Calculated properties

Task: estimate the PBEsol result for SnGeO4 (Cmmm).
Answer: density 6.546 g/cc, ⟨dNN⟩ 1.929 Å, lattice parameter along the a axis 6.451 Å, cell parameter along the b axis 6.562 Å, c-axis length 3.060 Å and mean bond length between the Sn site and its 6 nearest neighbours 2.050 Å

Q: What does PBE+D4 give for Au2 Br3 (R-3c)?
A: The density of states N(E) averaged over approximately EF ± 0.2 eV is 0.826 states/eV per atom.

Q: What does vdW-DF-cx give for Bi1 Cd1 Li1 (F-43m) (remark: doubtful: the differences between the cells may be largely numerical noise or rounding)?
A: The bulk modulus B is 36 GPa.

Q: What does PBEsol give for Ca3 Ga8 (Immm) (+1% biaxial strain in the (001) plane)?
A: The volume is 21 Å³/atom.

Task: estimate the PBEsol result for Al8 Cu3 Pt1 (C222) (-0.75% biaxial strain in the (001) plane).
Answer: volume 15 Å³/atom

Q: What does PET-OMat-S (machine-learned potential) give for S3 Sb4 Te3 (Immm) (at 2 GPa)?
A: The volume is 27 Å³/atom.

Task: estimate the PBE result for Al2 Ba1 Si2 (Pnma) (-2.25% biaxial strain in the (001) plane, other dimensions held).
Answer: density of states N(E) averaged over approximately EF ± 0.4 eV 0.136 states/eV per atom

Q: What does LDA give for HfSeS (P-3m1) (+1.5% biaxial strain in the (0001) plane) (remark: doubtful: the gap is so narrow that the bands may be crossed or inverted)?
A: The computed bandgap is 0.1 eV.

Q: What does PBE give for α-Ga2O3 (R-3c)?
A: The volume is 10 Å³/atom.
In the lab, Ga2O3 (C2/m) shows a volume of 10.44 Å³/atom (273 K, diffraction).

Q: What does PBEsol give for Mg1 S8 Zn7 (Pm)?
A: The reciprocal of the direction-averaged inverse hole effective mass is 0.450 m_e.

Task: estimate the GW (G0W0 from PBEsol) result for wurtzite ZnS (P63mc).
Answer: computed bandgap 3.2 eV
Measurements on it find a band gap of 3.91 eV (2H, 2 K, gap at Gamma).

Task: estimate the PBEsol result for N8 Si3 Zr3 (R3).
Answer: reciprocal of the direction-averaged inverse hole effective mass 1.460 m_e, shear modulus (VRH average) 72.45 GPa, E_VRH 188.7 GPa, single-crystal elastic constant C11 251.1 GPa and single-crystal elastic constant C12 118.2 GPa

Task: estimate the PBEsol result for C15 Laves phase BaRh2.
Answer: isotropic Poisson ratio (VRH) 0.367, speed of sound (longitudinal, polycrystalline) 4.041 km/s, aggregate shear-wave velocity VS 1.850 km/s and θD^el 230.7 K
In experiments on it, the Debye temperature is 178 K (calorimetric, T³ term of the low-temperature heat capacity).

Q: What does PBEsol give for iron monosilicide (FeSi) (Pm-3m)?
A: The bulk modulus B is 260 GPa.
In the lab, it shows a bulk modulus of 225 GPa (powder, experimental equation of state to 67 GPa).

Q: What does PET-OMat-S (machine-learned potential) give for D023 hafnium trialuminide (+2% uniaxial strain along [001])?
A: The strain energy is 2.992 meV per atom and the applied uniaxial stress (σ > 0 for tension) is 2.936 GPa.

Task: estimate the r²SCAN result for Cd4ZnS3Se2 (R3m).
Answer: volume 26 Å³/atom